crystal & space group & case & observed & functional & volume [Å³ per atom] \\
\hline
Cu$_2$CdSiSe$_2$Te$_2$ & Fmm2 & - & - & PET-MAD-S 1.6+D3(BJ) (machine-learned potential) & 24.7 \\
Ti$_4$Ni$_3$Cu & Pmmm & - & - & PBEsol & 13.3 \\
fcc Ir & Fm-3m & -1.6% biaxial strain in the (111) plane & unstrained Ir (Fm-3m): volume 14.15 Å³/atom (diffraction) & GFN1-xTB (tight binding) & 15.0 \\
Ni$_2$Al$_3$ & I4/mmm & - & - & MACE-MPA-0 (machine-learned potential) & 12.7 \\